At the PBEsol level, ZrGeSi2O8 (space group Pm) shows an orientationally averaged effective hole mass (harmonic average) of 1.653 m_0, a Hill-averaged shear modulus G_H of 142.6 GPa and a Young's modulus (Voigt–Reuss–Hill average) of 359.1 GPa.
At the HSE06 level, SiGe (space group P-3m1) (+2.4% biaxial strain in the (0001) plane) shows a calculated E_g^dir of 0.566 eV.
At the SevenNet-l3i5+D3(BJ) (machine-learned potential) level, scandium copper indium oxide (ScCu2InO4) (space group P-3m1) (remark: without LO-TO splitting) shows a highest Γ-point phonon frequency of 734 1/cm.
At the PBE+D3(BJ) level, wurtzite mercury telluride (remark: without LO-TO splitting) shows a highest Γ-point phonon frequency of 136 1/cm. In the lab, HgTe (zinc blende, F-43m) shows a highest zone-centre phonon of 116 cm⁻¹ (film, 1.5 K, resonant Raman scattering).
According to SevenNet-l3i5 (machine-learned potential), hafnium niobium aluminum carbide (Hf3Nb3Al6C10) (space group P-3m1) has an elastic stiffness c44 of 120.8 GPa, a Hill-averaged Poisson ratio of 0.261, a longitudinal wave velocity of the polycrystalline aggregate of 7.125 km s⁻¹, a speed of sound (shear waves, polycrystal) of 4.051 km s⁻¹ and a Debye temperature from elastic constants of 591.4 K.
According to PBE, intermetallic DyCuMnSn2 (space group P4/nmm) has a volume of 21.2 A^3/atom.
At the PBE level, LuInGaAlO6 (space group Cm) (-1.2% uniaxial strain along [010]) shows a largest Lu–ligand distance in the first coordination shell of 2.432 Å and an average strain perpendicular to the loading direction of 0.199 %.
According to PBEsol, yttrium scandium aluminum nitride (YScAlN3) (space group P3m1) (-1.6% biaxial strain in the (10-10) plane) has a volume of 11.0 A^3/atom.
According to PBEsol, Mn3Co3GaSi (space group P4mm) has a formation energy from the elements of -0.18 eV per atom.
According to PBEsol, PdIrGe (space group P63/mmc) (at 8 GPa) has a lattice parameter along the a axis of 4.189 Å, a unit-cell parameter c of 5.473 Å, a volumetric mass density of 14.83 g/cm3, an avg. NN distance r_NN of 2.524 Å, a shortest bond length from Pd to its first coordination sphere of 2.418 Å and a largest Pd–ligand distance in the first coordination shell of 2.418 Å.
According to PBEsol, FeSeS (space group Pmn21) (+2.4% biaxial strain in the (100) plane, other dimensions held) has a lowest zone-center optical phonon frequency (negative if imaginary) of 157.2 1/cm.
According to HSE06@PBE, cubic perovskite BiAlO3 (space group Pm-3m) has a calculated band gap of 2.98 eV.
According to PBE+D3(BJ), WReS3Te (space group P3m1) has a formation energy from the elements of -0.40 eV per atom.
At the MACE-MPA-0 (machine-learned potential) level, GeSiCSn (space group P3m1) (-3% biaxial strain in the (0001) plane, other dimensions held) shows an E(ε) − E(0) of 26.90 meV atom⁻¹ and a mean in-plane stress σ_∥ (positive = tensile) of -8.298 GPa.
According to PBEsol+D3(BJ), cadmium lead telluride (CdPbTe2) (space group P3m1) has an average electron effective mass of 0.29 m_0.
At the PBE level, lead niobium tin oxide (Pb2NbSnO6) (space group P4/mmm) shows a formation energy from the elements of -1.67 eV per atom.